tetragonal Fe4SiSb in P4/mmm, #123 by DFT (r2SCAN) => highest magnetic moment on any atom 2.62 μB, spontaneous magnetization 0.00 T, abs(P(EF)) 0.00 %, magnetic energy difference ΔE = E_other − EFM (lowest-energy other order) -11 meV per magnetic atom
Hf2Al4Si2C7 in R-3m by DFT (r2SCAN) => rigidity modulus 149 GPa, Young modulus 358 GPa
triclinic Ca2NiAu in P-1, #2 by DFT (r2SCAN) => heat of formation -0.44 eV per atom
monoclinic gallium(III) arsenate in P2/c, #13, (110) surface plane by r2SCAN+rVV10 => ionisation energy I at the semilocal level 9.02 eV, electron affinity at the semilocal level 6.52 eV
trigonal Ti3NbAl2 in P-3m1, #164 by DFT (r2SCAN) => compression modulus 130 GPa
Mg11As4Se5 in R-3m by DFT (r2SCAN) => heat of formation -1.07 eV per atom
cubic Dy3ScS6 in Ia-3, #206 by DFT (r2SCAN) (remark: 4f moments left out) => net magnetization 0.00 μB per atom
BaAl2C2 in I4/mmm by hybrid DFT (HSE06) => calculated minimum direct band gap 1.67 eV, calculated SOC-corrected band gap 0.88 eV
tetragonal ordered Zr0.5Ti0.5O2 in I-4m2, #119 by r2SCAN+rVV10 => calculated VBM–CBM gap 2.61 eV [measured: Zr0.5Ti0.5O2 (alloy, Pbcn): band gap 3.65 eV (diffuse reflectance at room temperature)]
tetragonal Mn2Al2Si in P4/nmm, #129 by DFT (r2SCAN) => net magnetization 0.99 μB per atom
scheelite thorium orthogermanate by hybrid DFT (HSE06) => calculated minimum direct band gap 6.08 eV, calculated SOC-corrected band gap 6.03 eV
orthorhombic Ti5WAlSnO in Pmn21, #31, (102) surface plane by DFT (PBEsol) => specific surface energy 2.22 J m⁻²
Li4Ba3Si2N6 in C2/m by r2SCAN+U ΔSCF, scaled to measurement => estimated lowest 4f→5d absorption energy of Ce³⁺ 2.12 eV
Te17Se12 in P1 by DD-RSH-CAM with spin-orbit coupling => calculated VBM–CBM gap 0.90 eV
monoclinic NaLiCdGeO4 in Pc, #7 by DFT (r2SCAN) => ρ 4.46 g/cm3, decomposition energy (negative if stable) 10 meV/atom, cohesive energy 4.20 eV per atom
Al4SiC4 in P63mc by hybrid DFT (HSE06) => calculated minimum direct band gap 2.67 eV, ρ 3.05 g/cm3, decomposition energy (negative if stable) 51 meV/atom [measured: smallest direct gap 3.2 eV (hexagonal wurtzite-type Al4SiC4, phase modulated spectroscopic ellipsometry), density 3.03 g/cm³ (hexagonal)]